{"formula": "orthorhombic Ru6ScV5", "sg": "Cmmm", "xc": "r²SCAN", "net spin moment [Bohr magnetons per atom]": 0.25}
{"formula": "tetragonal As3La4Se", "sg": "I4/mmm", "xc": "r2SCAN+rVV10", "avg. Bader vol. (La) [Å3]": 23.1, "avg. Bader vol. (As) [Å3]": 35.6, "avg. Bader vol. (Se) [Å3]": 33.4}
{"formula": "cubic CuPt4Y", "sg": "F-43m", "xc": "r²SCAN", "mean atomic volume [Å³ per atom]": 17.3}
{"formula": "orthorhombic Ir5SnZr2", "sg": "Pbam", "xc": "r²SCAN", "plasma energy [eV]": 2.59, "root-mean-square Fermi velocity [×10⁵ m/s]": 3.51, "product of electrical resistivity ρ and carrier mean free path λ [×10⁻¹⁶ Ω m²]": 27.3, "ħω_p,min [eV]": 1.77, "maximum plasma frequency [eV]": 3.13, "resistivity × MFP along the best axis [×10⁻¹⁶ Ω m²]": 19.3}
{"formula": "orthorhombic BaS3Sn", "sg": "Cmcm", "xc": "r2SCAN+rVV10 shifted to the HSE06 gap", "n(0)": 2.71, "ε∞": 7.37, "refractive index at 589 nm": 2.91, "long-wavelength birefringence": 0.060, "Δn at 589 nm": 0.133, "absorption threshold for vertical transitions at α = 1 μm⁻¹ [eV]": 1.25}
{"formula": "monoclinic S", "sg": "C2", "xc": "r2SCAN+rVV10 shifted to the HSE06 gap", "absorption threshold for vertical transitions at α = 1 μm⁻¹ [eV]": 3.27, "calculated excess of the optical onset over the energy gap [eV]": 0.18, "absorption threshold for vertical transitions at α = 10 μm⁻¹ [eV]": 3.32, "direct contribution to the absorption coefficient at 589 nm [per μm]": 0.00, "ideal solar cell efficiency for a 0.5 μm thick absorber with direct absorption only [%]": 2.3}
{"formula": "Ta2Cr3B4", "sg": "P21/c", "xc": "r²SCAN", "shear modulus μ [GPa]": 225, "elastic modulus [GPa]": 544, "Poisson's ratio": 0.21, "mass density [g/cm3]": 10.5, "incompressibility K [GPa]": 308, "universal anisotropy index A^U": 0.05}
{"formula": "monoclinic Ba5Rh2", "sg": "C2/c", "xc": "r²SCAN", "density of states at the Fermi energy [per eV per atom]": 0.68}
{"formula": "Li2CrCl4", "sg": "C2/m", "xc": "r2SCAN+U", "single-crystal elastic constant C44 [GPa]": 17.1, "single-crystal elastic constant C55 [GPa]": 11.2, "single-crystal elastic constant C66 [GPa]": 18.0, "single-crystal elastic constant C15 [GPa]": 3.9, "single-crystal elastic constant C25 [GPa]": 0.1, "single-crystal elastic constant C35 [GPa]": 3.6}
{"formula": "monoclinic InPS4", "sg": "P21/c", "xc": "HSE", "calculated smallest valence-to-conduction band separation at the same k-point [eV]": 2.89, "calculated band-gap energy (incl. SOC) [eV]": 2.90, "measured": "InPS4 (I-4): band gap = 3.44 eV"}
{"formula": "tetragonal Pt5SiZr", "sg": "P4/mmm", "xc": "r²SCAN", "number of electrons in occupied 4d states per Zr atom": 2.9, "occupied Zr 4d band centre relative to EF [eV]": -4.31, "number of electrons in occupied 5d states per Pt atom": 9.0, "occupied Pt 5d band centre relative to EF [eV]": -4.28, "number of electrons in occupied 3p states per Si atom": 2.9, "occupied Si 3p band centre relative to EF [eV]": -5.63}
{"formula": "BaPt2Al", "sg": "Pmmn", "xc": "r²SCAN", "single-crystal elastic constant C44 [GPa]": 18.2, "single-crystal elastic constant C55 [GPa]": 13.4, "single-crystal elastic constant C66 [GPa]": 33.7}
{"formula": "trigonal InPd2S3", "sg": "P-3m1", "xc": "r²SCAN", "avg. Bader vol. (Pd) [Å3]": 16.3, "avg. Bader vol. (In) [Å3]": 19.5, "avg. Bader vol. (S) [Å3]": 20.7}
{"formula": "monoclinic Ba2CaLaTe4", "sg": "P2/m", "xc": "r2SCAN+rVV10", "shear modulus μ [GPa]": 22.8, "elastic modulus [GPa]": 57.7, "Poisson's ratio": 0.27, "mass density [g/cm3]": 5.35, "incompressibility K [GPa]": 41.0, "universal anisotropy index A^U": 1.9}
{"formula": "MgPd4Ag4", "sg": "I4/mmm", "xc": "r²SCAN", "absorptive part ε2 of the interband dielectric function averaged from 800 to 2500 nm": 17}
{"formula": "tetragonal F7K3Pt", "sg": "P4/mbm", "xc": "r²SCAN", "E_coh (SOC) [eV/atom]": 3.73}